We ran LDA on Ni7Zn [Fm-3m] (remark: doubtful) and found that its net magnetic moment is 0.4 μB/atom. When Ti$_2$Se$_3$Te [P$\bar{6}$m2, #187] (same cell size and shape as Mo$_2$Se$_3$Te) is calculated with HSE06+D3(BJ), the calculated band gap is 0.0 eV. We ran LDA on WV2S2Se4 [P3m1] (spins ferromagnetic) (remark: doubtful: it includes the strain energy of another functional's geometry) and found that its formation energy is -0.8 eV/atom. When Au (uniaxial [110] strain of +1.2%) is calculated with HSEsol, the density of states within about 0.2 eV of the Fermi level is 0.232 states/eV per atom and the mean Fermi velocity is 16.48 10⁵ m/s. We ran r²SCAN+D3(BJ) on CSe$_2$ [P4$_2$/mnm, #136] (at a pressure of 2 GPa) and found that its lowest optical phonon at the zone centre (negative if imaginary) is 49.92 cm⁻¹. We ran WC on Ti$_6$Cd$_2$P [P$\bar{6}$2m, #189] and found that its density of states within about 0.2 eV of the Fermi level is 1.452 states/eV per atom. When Au$_2$CuSn$_4$ [C2/m, #12] is calculated with GGA-PBEsol, the volume is 22 Å³/atom. When WSSe [Pm] is calculated with r²SCAN+D3(BJ), the mean electron effective mass is 0.49 m_e. We ran r²SCAN on Ti7Ru [I4/mmm] and found that its density is 5.535 g/cm³, its mean distance to the nearest neighbour is 2.716 Å, its lattice constant a is 4.495 Å, its lattice constant c is 12.95 Å and its mean distance from the Ti site to its first shell of neighbours is 2.909 Å. When Ga$_4$Al$_2$As$_3$Bi$_3$ [P3m1, #156] ([11$\bar{2}$0]–[0001] shear strain: +5.4%) is calculated with r²SCAN, the mean distance to the nearest neighbour is 2.538 Å, the shortest distance from Bi to its first shell of neighbours is 2.650 Å and the longest distance from Bi to its first shell of neighbours is 2.748 Å. We ran GGA-PBEsol on Ba$_2$UCu$_2$S$_5$ [C2/m, #12] and found that its lattice constant a is 13.46 Å, its lattice constant b is 3.984 Å, its lattice constant c is 9.187 Å, its density is 6.003 g/cm³, its mean distance to the nearest neighbour is 2.479 Å and its β of the conventional cell is 116.0 °. As measured, Ba2UCu2S5 (C2/m) has a = 13.606, b = 4.082, c = 9.322 Å (153 K, on the paper's own axes). We ran LDA on C$_{14}$H$_{30}$Cl$_2$N$_4$O$_8$ [P1, #1] (at a pressure of 1 GPa) and found that its calculated band gap is 4.2 eV. When LaZnPS [R-3m] is calculated with BEEF-vdW, the elastic constant C33 is 71.74 GPa, the elastic constant C44 is 25.43 GPa, the Poisson's ratio (Hill average) is 0.362, the longitudinal speed of sound in a polycrystal is 4.126 km/s, the transverse speed of sound in a polycrystal is 1.919 km/s and the elastic Debye temperature is 223.7 K. We ran r²SCAN+rVV10 on Hf$_3$Pt [Cmcm, #63] and found that its calculated band gap is 0.0 eV. When SrY2F8 [P4/mmm] is calculated with GGA-PBEsol, the elastic constant C33 is 107.9 GPa, the elastic constant C44 is 30.40 GPa, the Poisson's ratio (Hill average) is 0.268, the longitudinal speed of sound in a polycrystal is 5.492 km/s, the transverse speed of sound in a polycrystal is 3.094 km/s and the elastic Debye temperature is 413.8 K. We ran PET-OMat-S (machine-learned potential) on RbNa$_2$ReO$_4$ [I$\bar{4}$, #82] and found that its volume is 17 Å³/atom.